With HSE06, we obtain for AlBaLaO4 [No. 19] a calculated energy band gap of 6.07 eV.
With HSE06, we obtain for INdO5 [No. 15] (remark: 4f levels left out) a calculated energy band gap of 3.15 eV.
Calculations on pyrochlore Nd2O7Sn2 with HSE06 (remark: 4f levels left out) yield a calculated energy band gap of 4.44 eV. In the lab, it shows a band gap of 3.5 eV (pyrochlore).
With HSE06, we obtain for Li3S4Sb [No. 31] a calculated energy band gap of 3.35 eV.
With HSE06, we obtain for K3TcN3 [P21/c] a calculated energy band gap of 2.34 eV.
With PBEsol, we obtain for BaNb7O9 [P4/mmm] a calculated energy band gap of 0.00 eV.
With G0W0 with spin-orbit coupling, we obtain for SnTe [No. 62] a calculated energy band gap of 0.53 eV. In experiments on SnTe (Fm-3m), the band gap is 0.18 eV.
Calculations on Cd15ReO8Te8 [C2] with HSE06 yield a calculated energy band gap of 0.00 eV.
With HSE06, we obtain for HgITe [No. 12] a calculated energy band gap of 1.31 eV.
Calculations on Cs4I5Tl [No. 79] with HSE06 yield a calculated energy band gap of 4.30 eV.
Calculations on P4SiSnZn2 [No. 82] with DD-r2SCANH with spin-orbit coupling yield a calculated energy band gap of 1.94 eV.
Calculations on half-Heusler NiSbTm with r2SCAN (remark: 4f levels left out) yield a calculated energy band gap of 0.36 eV. As measured, it has a band gap of 0.26 eV (polycrystal, 97% dense, Arrhenius fit of the intrinsic resistivity above 750 K).